- HfZrS4 (P-4m2): PET-OMat-S (machine-learned potential) volume 20.8 Å³ per atom
- Sc3CoB2C2 (Imm2), -0.5% biaxial strain in the (010) plane: PET-OMat-S (machine-learned potential) volume 11.9 Å³ per atom
- GeSi2N4 (R3m), -1.2% strain applied along the [1-100] axis: GFN1-xTB (tight binding) volume 9.4 Å³ per atom
- HfZrC2 (Fd-3m): DFT-PBEsol volume 12.5 Å³ per atom
- Pt4Pb7Sb (R3): DFT-PBE volume 26.2 Å³ per atom
- Mg5CdO6 (C2/m), under biaxial strain of +0.75% in the (001) plane: PET-MAD-S 1.6 (machine-learned potential) volume 10.1 Å³ per atom
- PbZnS2 (R3m): DFT (LDA) volume 24.7 Å³ per atom
- Pd2GeSi (Pmn2_1): SevenNet-0 (machine-learned potential) volume 15.7 Å³ per atom
- Cd3Ga2O6 (R3m): MACE-MPA-0 (machine-learned potential) volume 13.8 Å³ per atom
- Sn3Si3C2Ge4 (Pmm2): DFT-PBEsol volume 19.9 Å³ per atom
- gallium (Cmce), -1% strain applied along the [010] axis: DFT-PBEsol volume 19.3 Å³ per atom; vs measured: unstrained Ga (Cmce): volume = 19.47 Å³/atom (diffraction)
- Ti2Ta2Ru5Al (Amm2), -2% strain applied along the [001] axis: DFT-PBEsol volume 14.4 Å³ per atom